Calculated properties

formula; symmetry; case; method; remark; result; observed
B19 AuCd; Pmma; -; RPBE; -; "lattice constant a 4.8837 Å; lattice constant b 3.3014 Å; lattice constant c 5.0073 Å"; a = 4.764, b = 3.154, c = 4.864 Å (diffraction, on the paper's own axes)
perovskite (SrTiO3)_4 containing 1 substitutional Zr at Ti positions; -; coherently strained (001) film, biaxial ε∥ = +1%, P1 symmetry, referred to pseudocubic axes with b ≥ a; r2SCAN+rVV10; "not checked against measurements; for one orientation of the dopants"; "lattice constant a 3.992 Å; lattice constant b 3.992 Å; lattice constant c 3.940 Å; volume per formula unit 62.80 Å³; mean bond angle at the anions that join octahedra 165.8 degrees; largest deviation of a cell angle from 90° 0.1 degrees"; -